Hf₂ZrTiS₈ (#10), neutral S vacancy (next to 2 Hf and 1 Zr), 24-atom cell, from the pure elements / MACE-MPA-0+D3(BJ) (machine-learned potential) / ΔEf 3.4 eV
L12 NiPt₃ (#221), Ni-site Ru, 1 in 8 / SevenNet-0 (machine-learned potential) / substitution energy 0.6 eV
(112̄0)-oriented HfMoN₂ surface (#187), 7.3 Å film / PBE (remark: doubtful: it includes the strain energy of another functional's geometry) / surface energy σ 2.2 J/m^2
WMo2CrN4 (P-3m1), (11-20) surface, 7.0 Å film / LDA (remark: doubtful) / surface energy σ 2.9 J/m^2
(110)-oriented θ-Al₂O₃ surface, 11.4 Å film / vdW-DF-cx (remark: doubtful: it includes the strain energy of another functional's geometry) / surface energy σ 2.6 J/m^2; vs lab value: Al2O3 (phase not stated): mean surface energy 0.9 J/m²
(010)-oriented InGaN₂ surface (#26), 5.9 Å film / PET-OMat-S+D3(BJ) (machine-learned potential) / surface energy σ 1.6 J/m^2
CsLiBr₂ (#129) / PET-MAD-S 1.6 (machine-learned potential) / mean atomic volume 33 A^3/atom
wurtzite BP (P63mc), neutral P vacancy, 36-atom cell / PBE / average outward breathing displacement of the defect's nearest neighbours 0.142 Å / maximum change in position of a host atom 0.153 Å
ZnGePAs (R3m) / PBE / ΔHf -0.1 eV atom⁻¹
Sc2GaAlS6 (R3), neutral Sc vacancy (site 2 of 2), 30-atom cell / BLYP (remark: doubtful: the moment doesn't fit the electron count, so bands are partly filled on this k-mesh) / net spin magnetic moment per cell 1.877 Bohr magnetons / max. atomic spin moment ms 0.283 Bohr magnetons
(010)-oriented HfPdSi surface (#62), 5.8 Å film / HSE03 / calculated bandgap energy 0.0 eV
(110)-oriented InN surface (#216), 8.8 Å film / PBE (remark: doubtful: it includes the strain energy of another functional's geometry) / surface energy σ 1.3 J/m^2
fcc Au, substitutional Pt, 1 in 27 / MS2 (remark: doubtful) / average DOS within approximately ±0.4 eV of the Fermi level 0.244 states/eV per atom
Hf₂Zr₂MoC₅ (#166), neutral C vacancy (next to 3 Hf and 3 Mo), 30-atom cell, from the pure elements / PBE (remark: doubtful: it includes the strain energy of another functional's geometry) / ΔEf -0.4 eV
(101̄0)-oriented HfSi surface (#194), 12.8 Å film / PW91 / E_vac − EF 4.3 eV
(112̄0)-oriented Au₂Ag surface (#164), 4.3 Å film / PBE (remark: doubtful) / average DOS within approximately ±0.2 eV of the Fermi level 0.505 states/eV per atom
PdNiGeSi (#4) / PBEsol / ΔHf -0.4 eV atom⁻¹
chalcopyrite AgGaS2 (I-42d), (110) surface, 8.2 Å film / PBE0@PBE / calculated smallest valence-to-conduction band gap at the same k-point 3.542 eV; vs lab value: bulk AgGaS2 (chalcopyrite, I-42d): band gap 2.55 eV
Ge5SSe2Te2 (R3m) / PBEsol / calculated bandgap energy 0.2 eV
3R-MoSe₂ / rVV10 / calculated smallest valence-to-conduction band gap at the same k-point 1.371 eV; vs lab value: MoSe2 (P63/mmc): smallest direct gap 1.47 eV (single crystal, optical absorption)
BiTeCl (P63mc) / RPBE+D3 (remark: doubtful: it includes the strain energy of another functional's geometry) / ΔHf -0.6 eV atom⁻¹; vs lab value: formation enthalpy -165 kJ/mol (give or take 0.023, at 298 K, from vapour pressures)
W₂S₃Se (#156), S-site As (site 2 of 3), 1 in 12 / GFN1-xTB (tight binding) / calculated max. energy gap near EF 0.681 eV / calculated HOMO-LUMO gap 0.000 eV
KNa2Cl3 (Immm), (010) surface, 11.8 Å film / WC / electron affinity χ 1.0 eV
(010)-oriented K₂AgTaS₄ surface (#70), 6.8 Å film / LDA / electron affinity χ 2.7 eV
Au₂AgSn (#187) / PET-OMAD-S (machine-learned potential) / lowest zone-centre optic mode frequency (negative when imaginary) 78.38 cm^-1
(110)-oriented B2 FeRh surface (#221), 8.5 Å film / optB88-vdW / average DOS within approximately ±0.2 eV of the Fermi level 0.850 states/eV per atom / near-EF spin polarization -63.26 % / max. atomic spin moment ms 3.219 Bohr magnetons
Zn₂SSe (#115), Zn-site In (next to 4 S), 1 in 16 / r²SCAN / lattice parameter along the a axis 3.949 Å / c 11.13 Å / average nearest-neighbor distance at the 4-coordinate dopant site 2.612 Å / volume change per atom 2.852 %
In₂Ga₃AlAs₆ (#1), neutral Al-on-As antisite defect (site 6 of 6), 24-atom cell / HSE06+D3(BJ) / calculated HOMO-LUMO gap 0.000 eV / net spin magnetic moment per cell 0.000 Bohr magnetons / max. atomic spin moment ms 0.000 Bohr magnetons
Ca₂Sc₂CP₂ (#187) / LDA / average DOS within approximately ±0.4 eV of the Fermi level 0.255 states/eV per atom
NiSi, slab model of the (001) surface, about 8 Å thick, with Pd for the outermost Ni / PBE / average DOS within approximately ±0.2 eV of the Fermi level 0.411 states/eV per atom
Pb₅Ge₃Se₈, 2D form / r²SCAN (remark: doubtful) / ionization energy 4.3 eV
Al₃Zn (#194) / LDA / average DOS within approximately ±0.4 eV of the Fermi level 0.406 states/eV per atom